DFT results

crystal	symmetry	system	functional	remark	result	observed
La$_{3}$In$_{3}$Ga intermetallic	No. 2	V$_{\mathrm{Ga}}$[0], 28-atom cell, chemical potentials of the pure elements	DFT-HSE06	doubtful: it includes the strain energy of another functional's geometry	defect formation energy 2.1 eV	-
La$_{2}$GeMoO$_{8}$	No. 82	-	DD-RSH-CAM	-	computed largest energy gap near the Fermi level 5.182 eV; computed E$_{LUMO}$ − E$_{HOMO}$ 5.182 eV	-
SrZrO3	Pnma	Rb substituting for Sr, 1 in 8	r²SCAN+D3(BJ)-ATM	-	ΔE$_{sub}$ 5.3 eV	-
Ba2CuO4	I4/mmm	-	WC	-	V/N 15 Å3/atom	-
iron titanium silicide (FeTi$_{2}$Si$_{2}$)	No. 127	-	HISS	-	magnetic moment per atom 0.4 Bohr magnetons per atom	-
ScVO4	P2/c	-	DFT-HSE06	-	computed band gap 3.5 eV	ScVO4 (I41/amd): optical gap = 3.49 eV (77 K, lowest band of the luminescence excitation spectrum)
Nb9Ni2Pt16	C2/m	middle pair	DFT-r2SCAN	-	shortest Ni–Ni distance 3.966 angstrom	-
rubidium calcium chloride (RbCaCl$_{3}$)	No. 127	-	DFT-PBEsol	-	V/N 29 Å3/atom	-
cadmium zinc sulfide (CdZnS$_{2}$)	No. 31	(100) facet, 5.9 Å thick film	DFT-HSE06	-	ionisation energy 6.7 eV	-
La$_{2}$Pt$_{3}$PdSn$_{2}$ intermetallic	No. 156	(11-20) facet, 4.6 Å thick film	DFT-HSE06	-	density of electronic states g(E) within roughly 0.2 eV on either side of the Fermi level 0.501 states/eV per atom	-
MnNi$_{2}$ intermetallic	No. 141	(101) facet, 10.4 Å thick film	r²SCAN+rVV10	-	magnetic moment per atom 1.7 Bohr magnetons per atom	-
3R-InSe	-	Nb$_{\mathrm{In}}$ (site 2 of 2), 1 of 14 replaced	vdW-DF	-	total spin moment per cell 2 μ_B; maximum local spin moment 1.512 μ_B	-
V2CS	R-3m	neutral S vacancy, 28-atom cell	DFT-r2SCAN	-	density of electronic states g(E) within roughly 0.4 eV on either side of the Fermi level 0.707 states/eV per atom	-
Zr$_{3}$Co$_{2}$Cu$_{3}$ intermetallic	No. 157	C$_{\mathrm{i}}$[0], 24 atoms per supercell	DFT-HSE06	-	density of electronic states g(E) within roughly 0.4 eV on either side of the Fermi level 0.547 states/eV per atom	-
FeCo$_{3}$Ni$_{2}$ intermetallic	No. 156	(11-20) facet, 7.4 Å thick film	DFT-PBEsol	-	computed band gap 0.0 eV	-
ScHfSn intermetallic	No. 129	(100) facet, 8.4 Å thick film	DFT-PBEsol	-	work function φ 3.8 eV	-